Computed values

Formula, Space group, System, Theory, Remark, Result, measured
1T-TaSe2, P-3m1, -2.25% biaxial strain in the (0001) plane, PBE+D3(BJ), -, density of electronic states g(E) within roughly 0.2 eV on either side of the Fermi level 0.448 states/eV per atom; average Fermi velocity 6.390 10⁵ m/s; strain energy E_s 12.03 meV/atom; average in-plane stress (tensile positive) -4.051 GPa, -
HfZrNbGeO8, I-4, -, PBE, doubtful, density of electronic states g(E) within roughly 0.4 eV on either side of the Fermi level 0.311 states/eV per atom, -
Sc2LuAlO6, P-6m2, -, HSE06, -, calculated E_g^dir 5.269 eV, -
WS3, #221, "+2.4% equibiaxial strain in (111), other strain components zero", r²SCAN, -, calculated E_g 0.00 eV, -
HfSSe, P-3m1, -, r2SCAN+rVV10, -, cell volume per atom 23.7 Å³/atom, -
Ni2Cu2N, P4/mmm, -, PBE, -, maximum atom-resolved spin moment 0.266 μ_B, -
PtSSe, -, 2D sheet, LDA, -, ionisation energy 6.08 eV, -
SnSiO4, C2, +2% uniaxial strain along [001], PBE, -, conduction-band effective mass 0.66 m₀, -
PtPdCo2Si4, #6, -, PET-OMat-S (machine-learned potential), -, heat of formation -0.58 eV per atom, -
InCuO, #15, -, PBEsol, -, density of electronic states g(E) within roughly 0.4 eV on either side of the Fermi level 0.204 states/eV per atom, -
orthorhombic tridymite (SiO2), #20, -, PBEsol, -, cell volume per atom 13.9 Å³/atom, volume 15.08 Å³/atom (diffraction)
wurtzite ZnTe, -, +3% biaxial strain parallel to (0001), PBEsol, -, strain energy E_s 15.32 meV/atom; average in-plane stress (tensile positive) 2.860 GPa, -
Pd2Si, #58, external pressure of 15 GPa, PET-MAD-S 1.6 (machine-learned potential), -, cell volume per atom 12.9 Å³/atom, Pd2Si (P-62m) at ambient pressure: volume 13.94 Å³/atom (diffraction)
AgInCuSn, #6, -, PBE, -, lowest q = 0 optical phonon frequency ν_opt (minus sign if imaginary) 39.89 1/cm, -
HfZr4C2O3, R-3m, on the lattice of HfZr4C2N3, PBE, -, calculated E_g 0.00 eV, -
CSi3, #11, -, r²SCAN, -, lowest q = 0 optical phonon frequency ν_opt (minus sign if imaginary) -582.6 1/cm, -
Mg4S2SeTe, P3m1, -, r²SCAN, doubtful: it includes the strain energy of another functional's geometry, heat of formation -1.43 eV per atom, -
RhCu, P-6m2, -, PBEsol, -, density of electronic states g(E) within roughly 0.2 eV on either side of the Fermi level 1.296 states/eV per atom; average Fermi velocity 3.006 10⁵ m/s; spin polarisation near the Fermi level -22.29 %; maximum atom-resolved spin moment 0.400 μ_B, -
alpha-CuInSe2, -, "ε = +2.25% along [110], all other strain components zero", PBE, -, "strain energy E_s 3.271 meV/atom; uniaxial stress (+ tensile, − compressive) 1.893 GPa", -
Cu, -, -, PBEsol, -, density of electronic states g(E) within roughly 0.2 eV on either side of the Fermi level 0.299 states/eV per atom; average Fermi velocity 10.85 10⁵ m/s; Hill shear modulus 60.03 GPa; E_VRH 160.9 GPa; elastic constant C11 209.0 GPa; elastic constant C12 147.6 GPa, "shear modulus 46 GPa (fcc), Young's modulus 130 GPa (fcc, 298 K), C11 176.2 GPa (fcc), C12 123 GPa (fcc, single crystal, 298 K)"
SnAl2HfO6, #123, -, r2SCAN+rVV10, -, Hill shear modulus 135.0 GPa; E_VRH 336.0 GPa; elastic constant C11 383.5 GPa; elastic constant C12 160.7 GPa; elastic constant C13 130.6 GPa, -
LiFeO2, #186, +1.5% biaxial strain parallel to (0001), MACE-MPA-0 (machine-learned potential), not the ground state, strain energy E_s 4.930 meV/atom; average in-plane stress (tensile positive) 5.304 GPa, -
TiSiO4, #5, -, r2SCAN+rVV10, -, conduction-band effective mass 2.36 m₀, -
CoNiSi4, #166, uniaxial strain ε = +3% along [0001], PW91, -, cell volume per atom 13.4 Å³/atom, -